{"formula": "VNb2O6", "sg": "P4_2/mnm, No. 136", "xc": "r²SCAN+U", "B0 [GPa]": 197}
{"formula": "AlCuOSe", "sg": "P4/nmm, No. 129", "xc": "r2SCAN meta-GGA", "B0 [GPa]": 106}
{"formula": "ordered Hf0.5Zr0.5O2", "sg": "P-1, No. 2", "xc": "r2SCAN meta-GGA", "B0 [GPa]": 185}
{"formula": "As3Se4", "sg": "R-3m", "xc": "r²SCAN+rVV10", "remark": "In frozen waves, with the same functional and other k-points, the mode nearest to the one at 92i cm⁻¹ lies at 75i, so that frequency is doubtful", "B0 [GPa]": 34}
{"formula": "manganese metasilicate", "sg": "C2/c, No. 15", "xc": "r²SCAN+U", "B0 [GPa]": 80, "experiment": "bulk modulus = 88 GPa (clinopyroxene HP-C2/c, high-pressure phase)"}
{"formula": "cubic double perovskite strontium nickel tungstate", "xc": "r²SCAN+U", "B0 [GPa]": 156}
{"formula": "tetragonal Mo2B", "sg": "I4/mcm", "xc": "r2SCAN meta-GGA", "B0 [GPa]": 304, "experiment": "bulk modulus = 310 GPa (powder, XRD in a diamond anvil cell to 40 GPa)"}
{"formula": "Mn2La3Sb3O14", "sg": "R-3m, No. 166", "xc": "r²SCAN+U", "B0 [GPa]": 163}
{"formula": "Ta2Ba3O8", "sg": "R-3m, No. 166", "xc": "r2SCAN meta-GGA", "B0 [GPa]": 71}
{"formula": "Y3IrO7", "sg": "P21/m", "xc": "r2SCAN meta-GGA", "B0 [GPa]": 151}
{"formula": "MoTi3N4", "sg": "Pm-3m, No. 221", "xc": "r2SCAN meta-GGA", "B0 [GPa]": 310}
{"formula": "Sr2PO3N", "sg": "Pnma, No. 62", "xc": "r2SCAN meta-GGA", "B0 [GPa]": 88}
{"formula": "NASICON-type SrZr4P6O24", "xc": "r2SCAN meta-GGA", "B0 [GPa]": 60}